DFT results

HfSiO4 (hafnium orthosilicate) (Cmmm, no. 65) by LDA → computed smallest direct gap 1.853 eV
LaSiO (R-3m, no. 166) by WC → computed smallest direct gap 0.715 eV
LiBa4Nb3O12 (Im-3m, no. 229) by DD-r2SCANH → computed smallest direct gap 4.705 eV, median ħω of optical transitions 10.18 eV
BiAs2InSe2Te4 (Pm), +3% biaxial strain in the (001) plane, other dimensions held by rev-vdW-DF2 (remark: doubtful: the gap is so narrow that the bands may be crossed or inverted) → computed smallest direct gap 0.210 eV
Li2MgHgF6 (P4/mmm) by HSE06@PBE → computed smallest direct gap 5.635 eV
Ag3PS4 (silver tetrathiophosphate) (I-42m, no. 121), biaxially strained by -3% in the (001) plane by HSE12s → computed smallest direct gap 2.715 eV [measured: unstrained Ag3PS4 (Pmn21): band gap 2.43 eV (powder, diffuse reflectance)]
Ti3Pt2NiSi3 (P3m1, no. 156) by HSE06 → computed smallest direct gap 1.806 eV, hole eff. mass (directional harmonic avg.) 0.842 m0
Tl2SnCl6 (thallium hexachlorostannate) (Fm-3m, no. 225) by MS2 → computed smallest direct gap 3.070 eV
B5AlN4P2 (R3, no. 146), biaxially strained by +0.5% in the (0001) plane by TASK → computed smallest direct gap 3.185 eV
CsAgO (I4/mmm, no. 139) by r2SCAN → computed smallest direct gap 1.853 eV
Bi2YInO6 (Pc, no. 7) by r2SCAN → computed smallest direct gap 3.606 eV
Be3Zn3S4Te2 (P3m1), +0.75% biaxial strain in the (0001) plane by HSE06 → computed smallest direct gap 2.354 eV, E_strained − E_unstrained 1.046 meV atom⁻¹, average of the two in-plane principal stresses (tension taken as positive) 1.164 GPa
Cd2Hg3Se2TeS2 (Pm, no. 6), pressure: 4.5 GPa by r2SCANh → computed smallest direct gap 0.665 eV
InGa3Tl4Se8 (P3m1, no. 156), biaxially strained by +1% in the (0001) plane by r2SCAN0 → computed smallest direct gap 0.941 eV
Si2H6Zn (P21/c, no. 14) by revM06 → computed smallest direct gap 5.131 eV
BaZrPb2O6 (P4mm, no. 99) by HSE06 → computed smallest direct gap 2.666 eV